Simulation summary

Crystal & Symmetry & Case & Method & Remark & Result & experimental value \\
\hline
tetragonal PbO & - & -1.5% biaxial (001) strain at constant perpendicular cell length & rev-vdW-DF2 & - & lowest optical phonon frequency at Γ (imaginary shown as negative) 83.91 cm⁻¹ & - \\
Ca4P2O & I4/mmm & +2.25% biaxial strain in the (110) plane, other dimensions held & HSE06@PBE & - & computed bandgap 2.3 eV & - \\
AlSb & F$\bar{4}$3m, No. 216 & - & DFT (PBEsol) & - & harmonic mean of the directional hole effective masses 0.174 m_e & hole mass 0.4 m_e (mean value) \\
GeTiO4 & P21 & - & DFT (PBE) & - & V/N 21 Å^3/atom & - \\
BVC$_{2}$ & P3m1, No. 156 & - & PW91 & doubtful: it includes the strain energy of another functional's geometry & ΔE$_{f}$ 0.4 eV per atom & - \\
YFe$_{3}$GaBi & P$\bar{6}$m2, No. 187 & - & SevenNet-0 (machine-learned potential) & - & V/N 18 Å^3/atom & - \\
Gd$_{2}$RuNi$_{2}$B$_{6}$ & Cmmm, No. 65 & - & PBE+U & - & net magnetization 1.3 μB/atom & - \\
alpha-cristobalite GeO2 & P41212 & +1% uniaxial strain along [110] & WC & - & V/N 15 Å^3/atom & unstrained GeO2 (P42/mnm): volume 9.22 Å³/atom (diffraction) \\
Ba$_{3}$Hf$_{2}$TiO$_{9}$ & P4/mmm, No. 123 & - & DFT (PBEsol) & doubtful & harmonic mean of the directional hole effective masses 1.197 m_e & - \\
SbAlNAs & P3m1, No. 156 & - & DFT (PBE) & - & ΔE$_{f}$ 0.0 eV per atom & - \\
ZrS$_{2}$ & - & freestanding sheet & DFT-LDA & - & conduction band minimum below the vacuum level 5.5 eV & - \\
TiSeTe & P3m1 & - & DFT-LDA & - & V/N 22 Å^3/atom & - \\
Ti$_{4}$ZnSnN$_{2}$ & P$\bar{6}$m2, No. 187 & (0001) plane strained biaxially by +1% & optB86b-vdW & - & V/N 14 Å^3/atom & - \\
PbTe$_{3}$S & Cm, No. 8 & - & DFT-LDA & doubtful & electronic DOS in a window of about ±0.2 eV centered on the Fermi energy 0.272 states/eV per atom & - \\
InGaPSb & Pmm2 & -2.4% biaxial strain in the (001) plane & DFT (PBE) & - & a-axis lattice constant 4.152 Å; cell length b 4.209 Å; c 6.259 Å; density 5.120 g/cm^3; ⟨d$_{NN}$⟩ 2.533 Å; shortest In–X distance (X in the first shell) 2.586 Å & - \\
GaNbSe$_{4}$ & P2/m, No. 10 & - & r2SCAN+rVV10 & doubtful: it includes the strain energy of another functional's geometry & ΔE$_{f}$ -0.6 eV per atom & - \\